tetragonal KTlS2 in I4/mcm by MS-B86bl -> average volume per atom 28.7 Å³/atom
rhombohedral RbK2LaBr6 in R3 by rev-vdW-DF2 -> average volume per atom 41.4 Å³/atom
monoclinic RbK2NaBr4 in P2/m, +1.5% (001) biaxial strain by r²SCAN -> average volume per atom 35.7 Å³/atom
cubic NiIn4 in Pm-3m by PET-OMat-S (machine-learned potential) -> average volume per atom 25.2 Å³/atom
wurtzite BAs in P63mc, -3% uniaxial strain along [0001] by GFN1-xTB (tight binding) -> average volume per atom 12.8 Å³/atom [measured: unstrained BAs (F-43m): volume 13.63 Å³/atom (diffraction)]
hexagonal Mg3CuNi2In3 in P-62m by optB88-vdW -> average volume per atom 17.4 Å³/atom
antiperovskite Ca3SnO by DFT-LDA -> average volume per atom 20.8 Å³/atom [measured: volume 22.59 Å³/atom (diffraction)]
triclinic ZnTiO3 in P-1, -1% (001) biaxial strain by GGA-PBEsol -> average volume per atom 13.9 Å³/atom